DFT results

| Crystal | Symmetry | Functional | Cell volume per atom [Å3/atom] | experiment |
|---|---|---|---|---|
| HgPdCl6 | P-31c | r2SCAN+rVV10 | 25.0 | - |
| Dy2B4C | Immm | r2SCAN | 11.6 | - |
| Nd2Rh3Ge5 | Ibam | r2SCAN | 18.3 | Nd2Rh3Ge5 (C2/c): volume 18.14 Å³/atom (diffraction) |
| SmMn6Ge6 | P6/mmm | r2SCAN | 14.8 | - |
| Sr2MgPuO6 | P21/c | r2SCAN | 13.5 | - |
| MoMn5 | F-43m | r2SCAN | 13.0 | - |
| K4SnSiSe6 | P1 | r2SCAN+rVV10 | 31.4 | - |
| MgAgSn | I4/mmm | r2SCAN | 21.7 | - |
| Li4AgI5 | P3m1 | r2SCAN+rVV10 | 32.6 | - |
| ordered W0.75Mo0.25 | Cmmm | r2SCAN | 15.8 | - |
| CsRb3Cd2Pb2 | Pm | r2SCAN | 44.4 | - |
| Mg8Al | I4/mmm | r2SCAN | 21.8 | - |
| Li4NdHo3Se8 | R-3m | r2SCAN | 23.4 | - |
| Ti2TaV2B6 | Cmmm | r2SCAN | 9.6 | - |
| apatite-type NaSr3Gd(PO4)3F | - | r2SCAN | 13.4 | - |
| C16H16N2O4Se | C2/c | r2SCAN+rVV10 | 9.4 | - |
| LiVTeO6 | P-31c | r2SCAN | 11.4 | - |
| Y4Pt3Zn | Imm2 | r2SCAN | 22.6 | - |
| Sc4Al3Ge | Pmm2 | r2SCAN | 20.6 | - |
| C5H5Br3GaN | P21/c | r2SCAN+rVV10 | 16.0 | volume 16.45 Å³/atom (123 K, diffraction) |
| Lu2Mo3O12 | P-421m | r2SCAN | 16.2 | - |
| Y2RhCu3 | Fmmm | r2SCAN | 18.4 | - |
| ScRhBi2 | P4/nmm | r2SCAN | 23.1 | - |
| CdBeSe2 | P-4m2 | r2SCAN | 22.5 | - |
| TaNbB3 | Cmcm | r2SCAN | 10.0 | - |
| K2Cu2MnCl6 | C2/m | r2SCAN+U+rVV10 | 24.2 | - |
| KNa2ScBr6 | R3 | r2SCAN+rVV10 | 30.7 | - |
| RbVOCl4 | C2 | r2SCAN+rVV10 | 24.0 | - |
| Ba8PtAg2 | C2/m | r2SCAN | 50.6 | - |
| ordered Zr2.5Ti0.5Zn2 | P4/mmm | r2SCAN | 18.9 | - |
| Na2CeYO4 | P2/m | r2SCAN+U | 14.7 | - |
| K2ZnMnCl6 | R-3 | r2SCAN+U | 24.2 | - |